Simulation summary

compound  symmetry  system  functional  remark  result  expt.
K3VS4 (potassium tetrathiovanadate(V))  Pnma  -  HSE06  -  calculated bandgap 2.60 eV  -
SrLaAlVO6  I-4  -  r²SCAN+U  -  max. atomic moment 0.77 μB; magnetization 0.00 T; energy change from FM to the most stable non-FM ordering -5.9 meV per magnetic atom  -
K2(SH)(SeH)  Pm  (011) surface  r²SCAN+rVV10  -  surface energy γ 0.19 J m-2  -
Ta2Co2AlSb  I-42d  -  HSE06  -  calculated lowest direct bandgap 1.37 eV  -
TiNiSi (10-10) surface  P-62m  -  r²SCAN  -  surface energy γ 2.51 J m-2  -
MnAlSi  I4mm  neutral Al-site vacancy (VAl), Al-rich  r²SCAN  -  defect formation enthalpy ΔHf 3.04 eV  -
Mo6NiZn3N2  P1  -  r²SCAN  -  enthalpy of formation -0.17 eV atom⁻¹  -
SrO  Pm-3m  (110) surface  band alignment in G0W0 (on r²SCAN's bands)  a learned potential puts a cut that couldn't be used 0.70 J/m² lower; the crystal distorts in a learned potential  ionisation potential of the most stable crystal face from one-shot GW 4.77 eV; EA (G0W0, most stable surface) -0.29 eV  SrO (Fm-3m): electron affinity 1 eV
TlNi2S2 (001) surface  I4/mmm  slab: large  BEEF-vdW, on RPBE's structures  -  ΔE_CO* (BEEF-vdW) -0.70 eV  -
RbYTe4  P4/nbm  -  r²SCAN+rVV10  -  average volume per atom 35.2 Å3/atom  -
CsNa2VS4 (100) surface  I-42m  -  r²SCAN  -  surface energy γ 0.27 J m-2  -
scheelite strontium tungstate (101) surface  I4_1/a  -  r²SCAN+rVV10  -  surface energy γ 0.83 J m-2  -
Y3O2  P6_3/mmc  -  GGA-PBEsol  -  enthalpy of formation -2.35 eV atom⁻¹  -
W42Tc6Si11  Pm  -  r²SCAN  -  bulk modulus 291 GPa  -
Zn23Be2S24  P1  neutral Zn-site vacancy (VZn), Zn-rich  r²SCAN  -  defect formation enthalpy ΔHf 0.61 eV  -
Zr35TaReAl17C18  P3m1  -  r²SCAN  -  average volume per atom 17.2 Å3/atom  -
inverse spinel cadmium orthostannate  Imma  -  HSE06  -  calculated lowest direct bandgap 1.89 eV; calculated band gap in the presence of spin-orbit coupling 1.86 eV  -
KAcTe2  R-3m  -  r²SCAN+rVV10  -  modulus of rigidity (G) 16 GPa; modulus of elasticity 41 GPa  -
Ti4C2O  C2/m  -  r²SCAN  -  magnetic moment 0.00 Bohr magnetons per atom  -
BiHf2Ti9O24  P2  -  HSE06  -  average volume per atom 10.8 Å3/atom  -
Sc2V5O8  Immm  -  HSE06  -  max. atomic moment 2.21 μB; magnetization 0.00 T; energy change from FM to the most stable non-FM ordering -265 meV per magnetic atom  -
GaBP2  I-42d  -  r²SCAN+rVV10  -  bulk modulus 123 GPa  -
Ba4Cu5Ag  P2_1/m  -  r²SCAN  -  magnetic moment 0.00 Bohr magnetons per atom  -
HfTa7O20  P1  -  r²SCAN  -  bulk modulus 126 GPa  -
SnSi2O6 (100) surface  C2/c  -  r²SCAN  -  surface energy γ 1.05 J m-2  -
MgSiO3 (magnesium metasilicate)  P-1  -  r²SCAN  -  average volume per atom 10.9 Å3/atom  MgSiO3 (Pbca): volume 10.39 Å³/atom (diffraction)
Pd4PtCu4Zn  R3m  -  HSE06+D3  -  ρ 12.15 g cm⁻³; energy above the convex hull of competing phases 10 meV per atom  -
Ta5W5Au4  Cmmm  -  r²SCAN  -  ρ 18.37 g cm⁻³; cohesive energy 6.74 eV atom⁻¹; density of states at the Fermi level 0.495 per eV per atom  -
Y2Zr6N9  P-31m  -  r²SCAN  -  magnetic moment 0.00 Bohr magnetons per atom  -
LaMnTi2O6  Pmc21  neutral O vacancy  r²SCAN  -  change in net magnetic moment per vacancy 0.06 μB  -
Ni2Nb9S6  P-62m  -  r²SCAN+rVV10  -  bulk modulus 130 GPa  -
Ni2Pd4GaSi5  Pmc2_1  neutral Ga-site vacancy (VGa), Ga-rich  r²SCAN  -  defect formation enthalpy ΔHf 1.48 eV  -